Simulation summary

TaNb2MoC4 (No. 47); DFT-r2SCAN; volume 11.0 Å³ per atom
Sr3Co2O6 (I4/mmm); r2SCAN+rVV10; volume 13.0 Å³ per atom
V2NbSi6 (No. 21); DFT-r2SCAN; volume 13.2 Å³ per atom
AlIn2La (No. 123); vdW-DF2; volume 28.7 Å³ per atom
PdRb2SeS (No. 12); DFT-r2SCAN; volume 28.0 Å³ per atom
Ba2Ga4Te5Se3 (Pm); PET-OMat-S (machine-learned potential); volume 34.5 Å³ per atom
MoTa2 (No. 123); r2SCAN+SOC; volume 17.1 Å³ per atom
In2CuPdAu2 (No. 115); SevenNet-l3i5 (machine-learned potential); volume 20.8 Å³ per atom
ordered Ti3RuZn0.5Cd1.5 (No. 107); MACE-MPA-0 (machine-learned potential) (remark: doubtful: it relaxed to a cell whose proportions differ from the given one's by over 8%); volume 17.1 Å³ per atom
CClF3 (Cmc21), at 6 GPa; BLYP+D3(BJ); volume 12.3 Å³ per atom
CaF2-type nickel disilicide; MACE-MPA-0 (machine-learned potential); volume 13.5 Å³ per atom; vs measured: volume 13.17 Å³/atom (diffraction)
ScY2N3 (No. 71); PBE0+SOC; volume 13.5 Å³ per atom
NiWP (No. 189); DFT-PBEsol; volume 12.1 Å³ per atom
wolframite indium tantalate, -1% biaxial strain in the (001) plane; PET-OMat-S (machine-learned potential); volume 12.4 Å³ per atom; vs measured: unstrained InTaO4 (P2/c): volume 11.98 Å³/atom (diffraction)
CdO (Fm-3m), +0.8% biaxial strain in the (001) plane; LAK; volume 13.8 Å³ per atom; vs measured: unstrained CdO (Fm-3m): volume 12.95 Å³/atom (diffraction)
InWTi2 (No. 123); HISS; volume 17.1 Å³ per atom